Calculated properties

According to rVV10, Ge2SSe2Te in P3m1 has a DOS near EF (about ±0.2 eV) of 0.449 states/eV per atom.
According to DFT-PBEsol, the molybdenum nitride Mo4N3 in I4/mmm has an E_f of -0.35 eV/atom.
According to rev-vdW-DF2, CaAs2S4 in R-3m has a mass density of 3.566 g/cm3, a mean distance to the closest neighbouring atom of 2.620 angstrom, an a-axis length of 3.737 angstrom, a unit cell dimension c of 36.76 angstrom and an avg. NN distance at the As site (6 neighbors) of 2.634 angstrom.
According to DFT (r2SCAN), intermetallic Ca4Cu3AuGa2 in Cm (+2% isotropic strain within the (001) plane) has an a-axis length of 7.084 angstrom, a cell length b of 9.148 angstrom, a unit cell dimension c of 6.918 angstrom, a mass density of 5.244 g/cm3, a mean distance to the closest neighbouring atom of 2.744 angstrom and a shortest Au–neighbor distance in the first coordination shell of 2.646 angstrom.
According to hybrid DFT (HSE06), ordered SrS0.25Se0.75 in P4/mmm has a lowest zone-center optical phonon frequency (negative if imaginary) of 51.84 1/cm.
According to HSE12s+SOC, the copper phosphide CuP in Cmcm (in the RuP lattice) (remark: doubtful) has a ⟨vF⟩ of 7.985 10⁵ m/s.
According to hybrid DFT (HSE06), MgCdGe2P4 in I-4 (in the MgCdSi2P4 lattice) has a computed bandgap of 1.96 eV.
At the DFT-PBEsol level, LiZnSbO4 in I-4 shows a bulk modulus B of 45 GPa.
According to TASK, CaGeF6 in Fm-3m has a conduction-band effective mass of 0.93 m₀.
At the DFT (r2SCAN) level, intermetallic LaGaZn in C2/m (in the LaGaAl lattice) shows a ρ(300 K) of 73.7 uOhm cm.
According to DFT (LDA), the bismuth oxide BiO2 in C2/c (uniaxial [001] strain of +3%, laterally clamped) has a computed Eg^dir of 1.110 eV. As measured, unstrained BiO2 (C2/c) has an optical gap of 2.0 eV (at an unstated temperature).
At the PET-OMat-S (machine-learned potential) level, the cesium iridium selenide CsIrSe2 in R3m (remark: without LO-TO splitting) shows a highest phonon wavenumber at q = 0 (without LO–TO splitting) of 208 1/cm.
According to hybrid DFT (HSE06), intermetallic Cu3Al in P4/mmm has a DOS near EF (about ±0.4 eV) of 0.225 states/eV per atom.
According to DFT (LDA), Al4NP2As in R3m has a stiffness matrix element C44 of 40.77 GPa, a ν_VRH of 0.307, a HV (empirical estimate) of 6.332 GPa, a longitudinal wave velocity of the polycrystalline aggregate of 7.078 km s⁻¹, a polycrystalline shear wave velocity of 3.737 km s⁻¹ and an elastic-constant Debye temperature TD of 475.6 K.
According to PET-OMat-S (machine-learned potential), intermetallic WCo2Ni in P4/mmm has a shear modulus (VRH average) of 110.8 GPa, an aggregate Young's modulus Y (VRH) of 289.2 GPa, a stiffness matrix element C11 of 349.6 GPa, a stiffness matrix element C12 of 191.5 GPa, a stiffness matrix element C13 of 196.5 GPa and a stiffness matrix element C33 of 363.6 GPa.
At the DFT (r2SCAN) level, BaTeS2 in P4mm shows a computed bandgap of 0.00 eV.